First-principles data

AgNaIn2Te4 in I-42m by DFT-r2SCAN → volume 35.9 Å³ per atom
LaFeO3 in P4mm by r²SCAN0 → largest single-site spin moment (m_max) 4.159 μB, median optical excitation energy 10.38 eV [observed: LaFeO3 (Pnma): ordered moment = 3.77 μB (powder, for Fe, time-of-flight neutron diffraction)]
SrPdSn4 in Cmcm by DFT-PBEsol → enthalpy of formation -0.51 eV per atom
Ba8Sn3GeP8 in P1 by DFT-r2SCAN → electron effective mass m* 0.58 mₑ
SnZn2F6 in P-62m by SevenNet-0 (machine-learned potential) → enthalpy of formation -2.18 eV per atom
Zr2Ti2W3N7 in R3m, on the lattice of Zr2Ti2Cr3N7 by DFT-r2SCAN → near-Fermi-level density of states (DOS, window half-width ≈ 0.4 eV) 0.418 states/eV per atom
GdCu2 in Imma, -1.5% biaxial strain in the (001) plane by DFT-PBEsol → calculated band gap 0.00 eV
Mg2C in Fm-3m, -2.25% biaxial strain in the (001) plane by PBEsol+D3(BJ) → electron effective mass m* 0.25 mₑ
SnO in Cmce by r²SCAN+rVV10 → direction-averaged hole mass m_h (harmonic mean) 0.728 mₑ
C3Si in Pmma, +4.5% biaxial strain in the (001) plane, other dimensions held by DFT-HSE06 → mean NN distance 1.742 angstrom, minimum distance from C to its nearest neighbors 1.701 angstrom, longest center-to-vertex distance in the C coordination polyhedron 1.860 angstrom
Ba2UMnS6 in Fm-3m, +0.5% uniaxial strain along [110] by DFT-PBEsol → magnetization M 0.50 μ_B/atom
TlCu2BiCl6 in R-3 by SevenNet-0 (machine-learned potential) → Voigt–Reuss–Hill shear modulus 3.48 GPa, Young's modulus E in the Hill approximation 9.89 GPa, elastic tensor component C11 32.78 GPa, elastic tensor component C12 23.22 GPa, elastic tensor component C13 19.47 GPa, elastic tensor component C33 17.79 GPa
CdRuNi2C in P4/mmm by DFT-HSE06 → K_0 218 GPa
Sr4Ir4Ga2SiGe in I4mm by DFT-PBEsol → near-Fermi-level density of states (DOS, window half-width ≈ 0.4 eV) 0.486 states/eV per atom
Co3PdNi2 in P2/m by r²SCAN+rVV10 → volume 11.4 Å³ per atom
BaLa5Se8 in I-4, on the lattice of BaLa5S8 by DFT-r2SCAN → near-Fermi-level density of states (DOS, window half-width ≈ 0.4 eV) 0.523 states/eV per atom, Voigt–Reuss–Hill shear modulus 46.64 GPa, Young's modulus E in the Hill approximation 121.3 GPa, elastic tensor component C11 179.1 GPa, elastic tensor component C12 60.26 GPa, elastic tensor component C13 60.97 GPa
Fe2Pt2PdMn2Ni in C2/m by PET-OMat-S (machine-learned potential) → enthalpy of formation -0.16 eV per atom
CClN in Pmmn by rVV10 → minimum optical phonon frequency ω_min at the Γ point (imaginary modes negative) 72.10 1/cm
KCdInCl6 in P312, on the lattice of RbCdInCl6 by DFT-PBEsol → K_0 13 GPa
LiAuF2 in R-3m by mBEEF → direction-averaged hole mass m_h (harmonic mean) 0.567 mₑ
Sn2As2Se5 in P-3m1 by HSE03 → calculated band gap 0.26 eV
CuAuSn8 in C222 by DFT-r2SCAN → enthalpy of formation 0.08 eV per atom
BaSrHfS4 in Cmmm, +1% biaxial strain in the (001) plane, other dimensions held by vdW-DF3-opt2 → calculated band gap 0.75 eV
NbPt2Se4Te2 in Cm by rev-vdW-DF2 → ρ 8.371 g/cm^3, mean NN distance 2.566 angstrom, a-axis lattice constant 19.21 angstrom, cell parameter along the b axis 3.718 angstrom, lattice parameter c 5.858 angstrom, conventional unit cell angle β 91.56 degrees